[PET-OMAD-S (machine-learned potential)] NaLiBe2Sb2 (space group P-3m1) (remark: without LO-TO splitting): maximum zone-center phonon frequency (no LO-TO splitting) = 468 cm-1
[PET-OMat-S (machine-learned potential)] TaWMoAs₃ (space group R3, rhombohedral), same cell size and shape as TaWMoP₃ (remark: without LO-TO splitting): maximum zone-center phonon frequency (no LO-TO splitting) = 339 cm-1
[DFT-PBEsol] LuScV₂O₈ (space group I-4m2, tetragonal) (remark: without LO-TO splitting): maximum zone-center phonon frequency (no LO-TO splitting) = 924 cm-1
[DFT-r2SCAN] InSbO₄ (space group Cmcm, orthorhombic), same cell size and shape as InAsO₄ (remark: without LO-TO splitting): maximum zone-center phonon frequency (no LO-TO splitting) = 805 cm-1
[HSEsol] TaPt₂ (space group Immm, orthorhombic), at 3 gigapascals (remark: without LO-TO splitting): maximum zone-center phonon frequency (no LO-TO splitting) = 183 cm-1
[DFT-HSE06] spinel Mg₂GeO₄, +3% strain along [001], no Poisson relaxation (remark: without LO-TO splitting): maximum zone-center phonon frequency (no LO-TO splitting) = 757 cm-1 [measured: unstrained Mg2GeO4 (Fd-3m): highest zone-centre phonon 777 cm⁻¹ (powder, Raman)]
[PET-OMat-S (machine-learned potential)] Lu₂TiNbGe₂ (space group P-4m2, tetragonal) (remark: without LO-TO splitting): maximum zone-center phonon frequency (no LO-TO splitting) = 275 cm-1
[DFT-PBEsol] TaNb3V4Al4 (space group Pmm2) (remark: without LO-TO splitting): maximum zone-center phonon frequency (no LO-TO splitting) = 513 cm-1